Q: What does r²SCAN give for orthorhombic potassium cadmium fluoride?
A: The atomic volume is 16.2 Å3/atom.
Experiment gives it a volume of 16.13 Å³/atom (diffraction).

Task: estimate the r2SCAN+U result for CuMn2(PO4)2 [P-1].
Answer: atomic volume 11.8 Å3/atom

Q: What does r²SCAN give for Y2MoO3(SeO3)3 [P-1]?
A: The atomic volume is 13.2 Å3/atom.
Measurements on it find a volume of 13.04 Å³/atom (298 K, diffraction).

Q: What does r²SCAN give for ZrTi2Ni2Pd2As4 [Pm]?
A: The atomic volume is 16.1 Å3/atom.